{"compound": "α-BaCu2Se2", "method": "strained cells' stresses (r2SCAN+rVV10)", "longitudinal modulus C_L as entered in AMSET [GPa]": 111}
{"compound": "HgCd4Te5", "space_group": "R3m", "method": "r2SCAN+rVV10", "maximum directional lattice thermal conductivity at 300 K from the Boltzmann transport equation with r2SCAN [W/(m·K)]": 1.55}
{"compound": "monoclinic Ca3RhC4", "space_group": "#12", "method": "r2SCAN, from the optical spectrum", "free-carrier plasma energy [eV]": 2.53}
{"compound": "YbCrO3", "space_group": "Pnma", "method": "r2SCAN+U", "mean atomic volume [Å³ per atom]": 11}
{"compound": "hexagonal CaAl2P2", "space_group": "#194", "method": "perturbation theory (r2SCAN)", "optical dielectric constant (AMSET input)": 9.1}
{"compound": "rhombohedral Ti5Al2CN2", "space_group": "#160", "system": "temperature: 300, grain: 20", "method": "Boltzmann equation in r2SCAN", "average frequency-normalised phonon linewidth at 300 K (Boltzmann transport, r2SCAN) [%]": 0.40, "ratio of coherence conductivity κ_c to total lattice thermal conductivity κ_L at 300 K (BTE with the r2SCAN functional) [%]": 0.35}
{"compound": "tetragonal SnSi3", "space_group": "#115", "method": "r2SCAN+rVV10", "net magnetization [μB/atom]": 0.0}
{"compound": "BaNb4O5F", "space_group": "P4/mmm", "method": "G₀W₀@r2SCAN", "G0W0/r2SCAN relative band narrowing at E_F [%]": -1, "occupied band width W_occ (G0W0 starting from r²SCAN) [eV]": 9.93, "Fermi-level renormalisation factor Z from single-shot GW on r²SCAN": 0.66}
{"compound": "trigonal Pb3Ga3SbSi2O14", "space_group": "#150", "method": "hybrid DFT (HSE06)", "net magnetization [μB/atom]": 0.0}
{"compound": "cubic BN", "space_group": "#216", "measured": "BN (hexagonal (h-BN), P63/mmc): smallest direct gap = 6.4 eV (film, 300 K, photocurrent spectroscopy)", "method": "hybrid DFT (HSE06)", "computed E_g^dir [eV]": 10.59}
{"compound": "orthorhombic Pu4C2Cl5", "space_group": "#71", "method": "DFT (r2SCAN)", "net magnetization [μB/atom]": 1.0}
{"compound": "orthorhombic Mg4ZnSe5", "space_group": "#36", "system": "temperature: 300", "method": "Boltzmann equation in r2SCAN+rVV10", "lattice thermal conductivity (κ_xx + κ_yy + κ_zz)/3 at 300 K (r2SCAN, BTE) [W/(m·K)]": 11.31, "r2SCAN BTE phonon thermal conductivity κ_ph in the direction of poorest heat conduction at 300 K [W/(m·K)]": 9.86, "ratio of κ_L in the most conductive direction to that in the least conductive at 300 K (Boltzmann transport, r²SCAN)": 1.32, "average frequency-normalised phonon linewidth at 300 K (Boltzmann transport, r2SCAN) [%]": 0.80, "ratio of coherence conductivity κ_c to total lattice thermal conductivity κ_L at 300 K (BTE with the r2SCAN functional) [%]": 2.15}